DFT results

## delta′-Ti2N
vdW-DF-cx results
mean density of states in a window of roughly ±0.2 eV centred on EF: 0.427 states/eV per atom

## Mg2Ga2Sn3 in No. 2
r2SCAN meta-GGA results
E_f: 0.1 eV/atom

## wurtzite MgS in No. 186, wurtzite-type initial configuration
DFT (PBEsol) results
atomic volume: 23 A^3/atom
measured: MgS (Fm-3m): volume = 17.61 Å³/atom (diffraction)

## Hf2OCl5 in No. 139, under biaxial strain of -1% in the (001) plane
HSE06 hybrid DFT results
mean density of states in a window of roughly ±0.2 eV centred on EF: 0.236 states/eV per atom

## ordered Cu2GeSe1.5S1.5 in No. 25, ordering with Pmm2 symmetry, 50% of pairs unlike
r2SCAN meta-GGA results
crystallographic density Dx: 5.036 g/cm3
average nearest-neighbour interatomic distance: 2.301 Å
a-axis lattice constant: 3.992 Å
b-axis lattice constant: 11.50 Å
c-axis lattice parameter: 5.259 Å

## Al4W2Mo3 in No. 164
r2SCAN meta-GGA results
mean density of states in a window of roughly ±0.2 eV centred on EF: 0.838 states/eV per atom

## Sc4AsS4 in No. 12, ε_[100] = +3%, uniaxial
HSE06 hybrid DFT results
mean density of states in a window of roughly ±0.2 eV centred on EF: 0.226 states/eV per atom

## ordered HfRhGa0.5Al0.5 in No. 187, keeping the Ti2Rh2GaAl lattice
WC results
mean density of states in a window of roughly ±0.2 eV centred on EF: 0.472 states/eV per atom